First-principles data

compound; space group; case; theory; remark; calculated minimum direct band gap [eV]; experiment
zinc-blende AlAs; F-43m; (110) surface, 10.0 Å film; SCAN; -; 1.566; bulk AlAs (F-43m): smallest direct gap = 3.02 eV (298 K, at zone centre)
Ge5S2SeTe2 (010) surface; Cm; film thickness 7.9 Å; HISS; -; 1.083; -
K3InBr4 (potassium indium bromide); I4/mmm; (100)-oriented surface, film thickness 16.3 Å; DFT-PBEsol; -; 2.422; -
Sb5ScSe6Te3; Cm; -; r²SCAN+D3(BJ); -; 0.779; -
ZnMoO4; C2/c; sheet, 1 layer; vdW-DF2; -; 3.234; bulk ZnMoO4 (P2/c): band gap = 3.17 eV (powder, diffuse reflectance)
Ba2Sn3O8 (barium tin oxide); C2/m; -; hybrid DFT (HSE06); -; 4.441; -
In3AlAs4 (indium aluminum arsenide); P3m1; -; hybrid DFT (HSE06); -; 0.815; -
Al3PAs2; Imm2; (010) surface, 11.9 Å film; TPSS; -; 1.643; -
Bi2Ge2O7 (110) surface; C2/m; film thickness 11.3 Å; hybrid DFT (HSE06); -; 3.465; -
RbNaCdO2 (rubidium sodium cadmium oxide); -; (001) surface slab, thickness ≈ 7 Å, indices referred to the ordered cell; DFT-PBEsol; -; 1.381; -
Rb2Te5 (rubidium telluride); C2/m; (001)-oriented surface, film thickness 10.2 Å; HSE12; -; 1.493; -
Sr2HgGe; Fm-3m; (110) surface, 5.5 Å film; AM05; doubtful: the gap is so narrow that the bands may be crossed or inverted; 0.427; -